η-TiNi3, on the r2SCAN structure / RPA / E_coh: 4.77 eV per atom
CuV2S4 (space group Fd-3m) / OFR2 / volume: 16.6 A^3/atom
α-KNO3 (space group Pnma) / r²SCAN+rVV10 / volume: 14.9 A^3/atom [measured: volume 15.96 Å³/atom (298 K, diffraction)]
rutile SnO2 (space group P4_2/mnm) / r²SCANh / heat of formation: -1.86 eV per atom [measured: formation enthalpy -138.8 kcal/mol, or -2.006 eV/atom (rutile)]